Simulation summary

| Crystal | Space group | Case | Method | Remark | Result | experimental value |
|---|---|---|---|---|---|---|
| NbTiN2Br2 | P-6m2, No. 187 | - | PET-OMat-S (machine-learned potential) | doubtful: it relaxed to a cell whose proportions differ from the given one's by over 8% | cell volume per atom 19.8 Å^3/atom | - |
| Li2YTe2F | Cmmm, No. 65 | - | MS2 | doubtful: it includes the strain energy of another functional's geometry | formation energy -1.71 eV/atom | - |
| 2H-TaS2 | P63/mmc, No. 194 | at 1.5 GPa | optB88-vdW | without LO-TO splitting | top zone-centre optical mode 406 cm^-1 | TaS2 (2H, P63/mmc) at ambient pressure: highest zone-centre phonon 400 cm⁻¹ (Raman spectroscopy) |
| KF | Fm-3m | +2.4% biaxial strain in the (001) plane, other dimensions held | PBEsol+D3(BJ) | - | elastic strain energy 6.140 meV/atom; mean in-plane stress σ_∥ (positive = tensile) 2.161 GPa | - |
| Ga3Sc2InN6 | P3m1, No. 156 | - | DFT (PBE) | - | calculated band-gap energy 0.69 eV | - |
| HfNBr | - | 2D sheet | DFT (PBE) | without LO-TO splitting | top zone-centre optical mode 665 cm^-1 | - |
| InAlO3 | R32, No. 155 | - | SevenNet-0 (machine-learned potential) | - | cell volume per atom 10.9 Å^3/atom | - |
| Cd3CuO4 | C2/m | - | MACE-MPA-0 (machine-learned potential) | - | lowest zone-centre optic mode frequency (negative when imaginary) -125.0 cm^-1 | - |
| GaAlN2 | P4/mmm, No. 123 | -0.8% biaxial strain in the (001) plane | SCAN | - | elastic strain energy 1.586 meV/atom; mean in-plane stress σ_∥ (positive = tensile) -4.095 GPa | - |
| BaMnIrAs2 | I-4m2 | - | r2SCAN meta-GGA | - | average DOS within approximately ±0.2 eV of the Fermi level 0.584 states/eV per atom; near-E_F spin polarization 39.87 %; highest spin magnetic moment among all atomic sites 3.541 Bohr magnetons | - |
| tetragonal LaOF | - | - | HSE06@PBE | - | calculated band-gap energy 6.98 eV | - |
| Y2ScInN4 | C2/m, No. 12 | -1% biaxial strain in the (100) plane | DFT (PBE) | - | elastic strain energy 3.334 meV/atom; mean in-plane stress σ_∥ (positive = tensile) -3.886 GPa | - |
| alpha-MgCl2 | - | +2.4% biaxial strain in the (0001) plane | GW (G₀W₀@PBE) | - | calculated band-gap energy 7.79 eV | unstrained MgCl2 (R-3m): band gap 9.2 eV |
| Al3BiAsSb | P3m1 | - | DFT-LDA | without LO-TO splitting | top zone-centre optical mode 356 cm^-1 | - |
| LiLaSb2O7 | I-4m2 | - | DFT (PBEsol) | - | orientationally averaged effective hole mass (harmonic average) 4.519 m0 | - |
| PtSSe | P-1 | P-1 order with 62% unlike pairs | PET-OMAD-S (machine-learned potential) | doubtful: it includes the strain energy of another functional's geometry | formation energy -0.41 eV/atom | - |
| SnCdTeSe | C2 | - | DFT (PBE) | - | D_calc 6.329 g/cc; mean NN distance 2.886 Å; lattice constant a 8.700 Å; cell parameter along the b axis 8.758 Å; cell parameter along the c axis 7.428 Å; β angle of the conventional unit cell 125.7 degrees | - |
| Cd2PCl | - | 2D sheet | DFT (PBEsol) | doubtful | work function 4.69 eV | - |
| Ga3AlO6 | R3, No. 146 | +3.6% uniaxial strain along [11-20] | DFT (PBEsol) | - | elastic strain energy 11.06 meV/atom; uniaxial normal stress (compression negative) 10.67 GPa | - |
| Li2TaVO6 | R-3 | on the lattice of Li2TaAsO6 | DFT (PBE) | - | c33 289.9 GPa; c44 108.6 GPa | - |
| BaSrZr2O6 | Amm2 | +1.5% uniaxial strain along [010], other dimensions held | DFT (PBEsol) | - | electron effective mass m* 0.52 m0 | - |
| Mn5HgTe6 | P3m1, No. 156 | - | DFT (PBE) | - | highest spin magnetic moment among all atomic sites 4.362 Bohr magnetons | - |
| GeSnO3 | Amm2, No. 38 | on the lattice of GeTiO3 | MACE-MPA-0 (machine-learned potential) | - | lowest zone-centre optic mode frequency (negative when imaginary) -217.2 cm^-1 | - |
| CeYCo4Si4 | C2/m, No. 12 | +1% biaxial strain in the (001) plane | DFT (PBE) | doubtful | average DOS within approximately ±0.2 eV of the Fermi level 0.883 states/eV per atom | - |
| BaCaHf2O6 | P4/mmm, No. 123 | at 3 GPa | DFT (PBE) | doubtful | orientationally averaged effective hole mass (harmonic average) 1.264 m0 | - |
| Rb2Mn3GeAs4 | C222, No. 21 | - | DFT (PBE) | - | lattice constant a 5.763 Å; cell parameter along the b axis 14.93 Å; cell parameter along the c axis 5.766 Å | - |
| MoTe2 | - | sheet, -1.6% biaxial strain in its plane | WC | - | average DOS within approximately ±0.2 eV of the Fermi level 0.235 states/eV per atom; elastic strain energy 7.330 meV/atom; mean in-plane 2D stress (positive = tensile) -2.063 N/m | - |
| Na2TaNbO6 | R3, No. 146 | - | SevenNet-0 (machine-learned potential) | - | cell volume per atom 12.4 Å^3/atom | - |
| Cu2Co3Ni3 | P-4m2, No. 115 | - | MS2 | - | net spin moment 0.92 Bohr magnetons per atom | - |
| rocksalt CaS | - | - | PET-OMAD-S (machine-learned potential) | - | cell volume per atom 22.3 Å^3/atom | volume 23.03 Å³/atom (diffraction) |
| Hf2CN | R-3m, No. 166 | - | SevenNet-l3i5 (machine-learned potential) | - | cell volume per atom 12.1 Å^3/atom | - |
| KLi2PS4 | I-42m, No. 121 | - | HSE06@PBE | - | calculated band-gap energy 3.57 eV | - |